Simulation summary

Ge3P4 [P63/m]; DFT-PBE; mean atomic volume: 24 Å3/atom
ZrGeSiO6 [P2]; DFT-r2SCAN; electron effective mass: 0.69 m_0
FeCoNi2 [Cm]; MACE-MPA-0 (machine-learned potential); incompressibility: 188 GPa
CsGaRe2O6 [P4/mmm]; DFT-PBE; DOS within ~0.2 eV of E_F: 0.567 states/eV per atom; near-E_F spin polarization: -14.43 %; highest spin moment of any atom: 0.101 μ_B
LaCuOS [P4/nmm]; DFT-PBEsol (remark: without LO-TO splitting); top zone-centre optical mode: 464 1/cm
ScInN2 [P3m1], at the lattice parameters of ScGaN2; DFT-PBE; average nearest-neighbor distance: 2.035 Å; mean In-site bond distance (CN = 4): 2.079 Å
Cd2I3Cl [R-3m], (0001)-plane biaxial strain: +1.6%, cell clamped out of plane; HSE06@PBE; calculated lowest direct bandgap: 2.781 eV
CsAlSTe [Pmm2]; MACE-MPA-0 (machine-learned potential); E_form: -0.8 eV/atom
HfTiO4 [P-421m], -1.6% biaxial strain in the (110) plane; PET-OMat-S+D3(BJ) (machine-learned potential); mean atomic volume: 11 Å3/atom
Sr3Ir2O7 [C2/m]; DFT-PBEsol; lattice parameter a: 5.473 Å; cell length c: 10.58 Å; theoretical density: 7.981 g/cm³; average nearest-neighbor distance: 2.110 Å; conventional unit-cell parameter β: 104.5 degrees
α-quartz silicon dioxide [P3121], ε_biax = +2% in the (0001) plane; BKS (force field); strain energy E_s: 2.884 meV atom⁻¹; mean in-plane normal stress in the tension-positive convention: 1.762 GPa
MgCdHg2Se4 [Pmm2]; HSE06@PBE; calculated band gap E_g: 1.0 eV
Ga3AlP4 [Amm2], ε_biax = +1% in the (001) plane; PBEsol+D3; hole effective mass m_h* harmonically averaged over directions: 0.221 m_0
NiPt3GeSi3 [Pm], -3.6% biaxial strain in the (010) plane; DFT-PBEsol; DOS within ~0.2 eV of E_F: 0.292 states/eV per atom
AgNi2Al3 [P2/m]; DFT-r2SCAN; theoretical density: 6.351 g/cm³; average nearest-neighbor distance: 2.471 Å; lattice parameter a: 4.294 Å; length of lattice vector b: 2.890 Å; cell length c: 6.486 Å; conventional unit-cell parameter β: 95.87 degrees
MoReS4, sheet; DFT-r2SCAN; DOS within ~0.2 eV of E_F: 0.523 states/eV per atom
rhombohedral potassium niobium oxide; DFT-PBEsol (remark: doubtful); average nearest-neighbor distance: 2.055 Å; min. NN distance for Nb: 1.883 Å
Fe (elemental iron) [Fm-3m]; DFT-PBEsol (remark: doubtful); incompressibility: 320 GPa [observed: Fe (Im-3m): bulk modulus 170 GPa (293 K)]
V4S3Se2Te3 [P3m1]; PBE+D3(BJ); calculated band gap E_g: 0.0 eV
ZrTiO4 (zirconium titanate) [Cmmm], +1.5% strain along [001], no Poisson relaxation; rigid-ion Morse (force field); strain energy E_s: 3.617 meV atom⁻¹; uniaxial stress (+ tensile, − compressive): 6.557 GPa
Hf2Sn2SeS7 [P1], ε_biax = +0.5% in the (001) plane; PET-MAD-S 1.6 (machine-learned potential); mean atomic volume: 21 Å3/atom
In2GaAlO4 [P-31m]; MACE-MPA-0 (machine-learned potential); incompressibility: 129 GPa
WMoS2Se2 [P-6m2], +1.5% biaxial strain in the (0001) plane; HSE06@PBE; calculated band gap E_g: 0.9 eV [observed: WMoS2Se2 (alloy, P63/mmc): optical gap 1.74 eV (nanostructure, UV-Vis absorbance)]
GaTe (gallium(II) telluride), sheet; DFT-HSE06; calculated lowest direct bandgap: 2.762 eV
AlIn2GaO6 [R3]; MACE-MPA-0 (machine-learned potential) (remark: without LO-TO splitting); top zone-centre optical mode: 629 1/cm
WCo [P-6m2]; SCAN; DOS within ~0.2 eV of E_F: 0.871 states/eV per atom; mean Fermi velocity ⟨v_F⟩: 3.970 10⁵ m/s; near-E_F spin polarization: -17.07 %; highest spin moment of any atom: 1.065 μ_B
HfZrO4 (hafnium zirconate) [Pmmn], (001)-plane biaxial strain: -3%, cell clamped out of plane; HSE06@PBE; calculated lowest direct bandgap: 6.471 eV
PdPt3Se3Te [Pm]; DFT-HSE06; calculated band gap E_g: 0.3 eV
AgAu3O2 [R-3m], ε_biax = +1.5% in the (0001) plane; DFT-PBEsol; wavenumber of the lowest-lying optical phonon at the Brillouin zone centre (negative if imaginary): 53.94 1/cm
ScInO3 [R32]; optB88-vdW; electron effective mass: 0.36 m_0
HfSnO4 [Cm]; DFT-PBEsol; mean distance between the Sn site and its first-shell neighbors: 2.064 Å
Si2GeO6 [C222], pressure: 5 GPa; PET-OMAD-S (machine-learned potential); mean atomic volume: 14 Å3/atom